AlNbK4As4 [#23]; hybrid DFT (HSE06); calculated band gap E_g 1.23 eV
Rh4TiSc3SbTe3 [#215]; hybrid DFT (HSE06); calculated band gap E_g 1.23 eV
Cd2TeI2 [#119]; hybrid DFT (HSE06); calculated band gap E_g 2.44 eV
In2Rb6NHS5 [#1], start: r²SCAN; GW (G0W0@r2SCAN); calculated band gap E_g 3.72 eV
SnNiGe2As4 [#121]; HSE06+D3; calculated band gap E_g 0.00 eV
CdCl2 [#166]; r2SCAN+rVV10; calculated band gap E_g 4.11 eV [expt.: band gap 6.4 eV (single crystal, near-normal-incidence reflectance)]
SbB3Se6 [#2]; G0W0 with spin-orbit coupling; calculated band gap E_g 3.17 eV
MgB16N16 [#156]; DD-r2SCANH; calculated band gap E_g 2.62 eV